| crystal | symmetry | system | experiment | theory | remark | result |
|---|---|---|---|---|---|---|
| Au₂HgSiS₄ | I4̄2m, tetragonal | - | - | HSE06 | doubtful | hole effective mass (harmonic mean over directions) 0.295 mₑ |
| KBeSb | P6₃/mmc, hexagonal | - | - | PBEsol on HSE06 bands with spin–orbit coupling | doubtful | 300 K electron mobility averaged over x, y and z 81.51 cm²/Vs; μe,ab (300 K) 99.52 cm²/Vs; μn (∥ c, T = 300 K) 45.50 cm²/Vs; Tr(μh)/3 at room temperature 124.3 cm²/Vs; basal-plane μp at room temperature 180.8 cm²/Vs; hole mobility parallel to c at room temperature 11.33 cm²/Vs |
| MgHf₃N₄ | Pm3̄m, cubic | - | - | PBEsol | - | cell volume per atom 11.1 A^3/atom |
| Zn4Al3GaP4O4 | P1 | - | - | MACE-MPA-0 (machine-learned potential) | - | G_Hill 35.14 GPa; E_Hill 94.37 GPa; maximum phonon frequency at Γ (simulation cell) 594.0 cm-1; excess enthalpy over a mechanical mixture of Pca21 ZnGaPO and Pca21 ZnAlPO 1.390 meV atom⁻¹; Hill-averaged Poisson ratio 0.343; polycrystalline longitudinal elastic wave velocity vl 6.099 km/s |
| Bi2OSe2 | C2/m | on the lattice of Bi2OS2 | - | SevenNet-0+D3(BJ) (machine-learned potential) | - | lowest zone-centre optic mode frequency (negative when imaginary) 37.68 cm-1 |
| ordered Mg₀.₇₅Zn₀.₂₅O | P3m1, trigonal | +1.5% biaxial strain in the (0001) plane | - | r2SCAN | - | lattice strain Δd/d0 of the (0001) planes -1.212 % |
| Ga₂PbBr₆ | R3, rhombohedral | - | - | LDA | doubtful: it includes the strain energy of another functional's geometry | formation energy per atom -1.03 eV per atom |
| HfZr2 | P6/mmm | -1% biaxial strain in the (0001) plane | - | HSE03 | - | cell volume per atom 22.4 A^3/atom |
| Ag₂ZnTiTe₄ | I4̄, tetragonal | - | - | PET-OMat-S (machine-learned potential) | without LO-TO splitting | maximum zone-center phonon frequency (no LO-TO splitting) 260 cm-1 |
| Al₂BiSe | R3̄m, rhombohedral | - | - | rev-vdW-DF2 | without LO-TO splitting | maximum zone-center phonon frequency (no LO-TO splitting) 246 cm-1 |
| Y2MnCo2 | Immm | - | - | HSE06 | - | DOS near EF (about ±0.2 eV) 0.396 states/eV per atom; spin polarization ratio near the Fermi energy 14.01 %; largest on-site spin moment 4.220 μB |
| scheelite lutetium vanadate | - | -1.2% biaxial strain in the (110) plane | unstrained LuVO4 (I41/amd): band gap = 3.76 eV (optical absorption) | r2SCAN-L | - | calculated band gap Eg 2.52 eV |
| Ag₂HgSiOTe₃ | Cm, monoclinic | - | - | HSEsol+SOC | - | CBM effective mass 0.16 mₑ |
| HfTiSn2C4 | P3m1 | - | - | PBEsol | without LO-TO splitting | maximum zone-center phonon frequency (no LO-TO splitting) 726 cm-1 |
| ordered Ta₀.₅Nb₀.₅Co₃ | Fm3̄m, cubic | +1% biaxial strain in the (110) plane | - | PET-OMat-S (machine-learned potential) | - | ΔE vs. the undeformed cell 3.201 meV atom⁻¹; average in-plane normal stress (+ tensile, − compressive) 4.103 GPa |
| MgScNO | P4/mmm, tetragonal | -2.4% uniaxial strain along [001] | - | r2SCAN | - | cell volume per atom 10.5 A^3/atom |
| ZnAg₅ | P4/mmm, tetragonal | - | - | LDA | - | DOS near EF (about ±0.2 eV) 0.277 states/eV per atom; G_Hill 35.46 GPa; E_Hill 97.85 GPa; c11 192.3 GPa; c12 84.31 GPa; c13 129.5 GPa |
| BaCa₂SeO₆ | R3̄, rhombohedral | +1% biaxial strain in the (0001) plane | - | HSE06 | - | lowest zone-centre optic mode frequency (negative when imaginary) 91.46 cm-1 |
| CuInAl₂Ga₂O₈ | Imm2, orthorhombic | - | - | evGW0@r2SCAN | doubtful: a single step from semilocal orbitals may not be sound here | calculated band gap Eg 1.09 eV |
| FeC2N2Se2 | C2/m | - | - | PBEsol+SOC | not the ground state | magnetic moment per atom 0.57 μ_B/atom |
| Zr₂CuSn | P4/mmm, tetragonal | on the lattice of Ti2CuSn | - | optPBE-vdW | - | lowest zone-centre optic mode frequency (negative when imaginary) 149.9 cm-1 |
| Sr4AsP11 | P1 | - | - | PBEsol | - | polycrystalline shear wave velocity 2.348 km/s; Debye temperature from elastic constants 275.6 K |
| Zr₂V₃Al | R3̄m, rhombohedral | - | - | r2SCAN+SOC | - | cell volume per atom 16.9 A^3/atom |
| ordered Si₀.₇₅Ge₀.₂₅O₂ | P1, triclinic | - | - | r2SCAN | - | mean high-frequency relative permittivity 2.246; n∞ (orientational average) 1.498 |